{"formula": "BaMgAsF", "sg": "P4/nmm, tetragonal", "case": "(100) face, thickness t = 6.5 Å", "xc": "GW (G₀W₀@r²SCAN)", "calculated smallest direct gap [eV]": 2.684}
{"formula": "Zn3SeTe2", "sg": "P63mc, hexagonal", "case": "(10-10) face, thickness t = 3.6 Å", "xc": "HSE06 hybrid DFT", "calculated smallest direct gap [eV]": 2.832}
{"formula": "KNa4I5", "sg": "Immm", "case": "(100) surface, 6.9 Å film", "xc": "HSE06 hybrid DFT", "calculated smallest direct gap [eV]": 3.840}
{"formula": "SrTe3", "sg": "P-421m", "case": "(100) surface, 3.9 Å film", "xc": "HSE06 hybrid DFT", "calculated smallest direct gap [eV]": 1.734}
{"formula": "In3Ga2As4Sb", "sg": "Cm, monoclinic", "case": "(010) face, thickness t = 8.5 Å", "xc": "DFT (PBEsol)", "calculated smallest direct gap [eV]": 0.968}
{"formula": "Cd3Zn2Te5", "sg": "I-4m2, tetragonal", "xc": "HSE06 hybrid DFT", "calculated smallest direct gap [eV]": 1.660, "measured": "Zn0.40Cd0.60Te (alloy, F-43m): band gap = 1.84 eV (film, 4.5 K, exciton photoluminescence plus binding energy)"}
{"formula": "GaAlSe3", "sg": "C2/m, monoclinic", "case": "2D sheet, 2-layer stack", "xc": "HSE06+D3(BJ)", "calculated smallest direct gap [eV]": 2.521, "hole mass (harmonic mean over directions) [m_e]": 2.152}
{"formula": "Rb2PdSe2", "sg": "Immm, orthorhombic", "xc": "DFT (PBEsol)", "calculated smallest direct gap [eV]": 1.366}
{"formula": "Ba2MgSO6", "sg": "Fm-3m", "xc": "HSE06@PBE", "calculated smallest direct gap [eV]": 3.316}
{"formula": "K5AuI4", "sg": "I4/mmm, tetragonal", "case": "(100) face, thickness t = 9.8 Å", "xc": "HSE06 hybrid DFT", "calculated smallest direct gap [eV]": 3.384}
{"formula": "Cu2AlBSe4", "sg": "I-4, tetragonal", "case": "(100) face, thickness t = 8.1 Å", "xc": "HSE06 hybrid DFT", "remark": "doubtful: the cells may differ in a second way, such as a distortion that only some of them made, so their differences needn't come from the stated change", "calculated smallest direct gap [eV]": 2.599}
{"formula": "ScClI2", "sg": "C2/m, monoclinic", "xc": "GLLB-SC", "calculated smallest direct gap [eV]": 3.650}
{"formula": "lead metastannate", "sg": "C2/m, monoclinic", "case": "(100) face, thickness t = 12.6 Å", "xc": "HSE06 hybrid DFT", "calculated smallest direct gap [eV]": 3.184, "measured": "bulk PbSnO3 (Fd-3m): band gap = 2.8 eV (powder, UV-vis diffuse reflectance)"}
{"formula": "Cs2Te3", "sg": "Cmc21", "xc": "DFT (PBEsol)", "calculated smallest direct gap [eV]": 0.513}
{"formula": "La2NSeF", "sg": "C2/m", "case": "(110) surface, 7.6 Å film", "xc": "r2SCAN meta-GGA", "remark": "doubtful: the cells may differ in a second way, such as a distortion that only some of them made, so their differences needn't come from the stated change", "calculated smallest direct gap [eV]": 2.347}
{"formula": "SrPbSe2", "sg": "R-3m, rhombohedral", "xc": "HSE06 hybrid DFT", "calculated smallest direct gap [eV]": 2.137}
{"formula": "Fr2KAlCl6", "sg": "Fm-3m", "case": "(110) surface, 15.0 Å film", "xc": "N12-SX", "calculated smallest direct gap [eV]": 5.259}
{"formula": "Rb2SnZn2Te4", "sg": "C2/m", "xc": "r2SCAN meta-GGA", "calculated smallest direct gap [eV]": 1.045}
{"formula": "CaBiS2Br", "sg": "C2/m", "case": "(010) surface, 6.0 Å film", "xc": "HSE12", "calculated smallest direct gap [eV]": 2.714}
{"formula": "scheelite-type yttrium vanadate", "xc": "r2SCAN meta-GGA", "calculated smallest direct gap [eV]": 3.175, "measured": "YVO4 (I41/amd): optical gap = 4.0 eV (approximate absorption edge)"}
{"formula": "MgHgTe2", "sg": "I-42d, tetragonal", "case": "(110) face, thickness t = 11.4 Å", "xc": "DFT-LDA", "calculated smallest direct gap [eV]": 1.310}
{"formula": "cubic dimagnesium germanide", "xc": "HSE06@PBE", "calculated smallest direct gap [eV]": 1.723, "measured": "smallest direct gap = 1.64 eV"}
{"formula": "Sr2OTe", "sg": "Cmcm, orthorhombic", "case": "(110) face, thickness t = 12.2 Å", "xc": "HSE06 hybrid DFT", "calculated smallest direct gap [eV]": 2.469}
{"formula": "LiTaCoGa", "sg": "F-43m, cubic", "xc": "mBEEF", "calculated smallest direct gap [eV]": 1.470}
{"formula": "NaCdSbS3", "sg": "C2/c, monoclinic", "case": "(001) face, thickness t = 16.5 Å", "xc": "HSE06 hybrid DFT", "calculated smallest direct gap [eV]": 2.934}
{"formula": "KBH4", "sg": "P42/nmc", "case": "(100) surface, 9.3 Å film", "xc": "HISS", "calculated smallest direct gap [eV]": 7.096}
{"formula": "HfZrSSe3", "sg": "Cm, monoclinic", "xc": "HISS", "calculated smallest direct gap [eV]": 1.549}
{"formula": "CuGa2AsTe2", "sg": "I-4m2, tetragonal", "case": "(100) face, thickness t = 10.4 Å", "xc": "HSE06 hybrid DFT", "calculated smallest direct gap [eV]": 0.516}
{"formula": "Ga2Al3As5", "sg": "Cm, monoclinic", "case": "(010) face, thickness t = 4.0 Å", "xc": "r2SCAN meta-GGA", "calculated smallest direct gap [eV]": 2.311}
{"formula": "Cd3Zn2Se2Te3", "sg": "R3m", "case": "(11-20) surface, 4.4 Å film", "xc": "HISS", "calculated smallest direct gap [eV]": 3.144}
{"formula": "Mg8SiSn3", "sg": "Pm-3m, cubic", "case": "(111) face, thickness t = 11.5 Å", "xc": "r2SCAN meta-GGA", "calculated smallest direct gap [eV]": 0.580}
{"formula": "Pb5Se4Te", "sg": "I4/mmm, tetragonal", "case": "(001) face, thickness t = 15.4 Å", "xc": "HSE06 hybrid DFT", "calculated smallest direct gap [eV]": 0.796}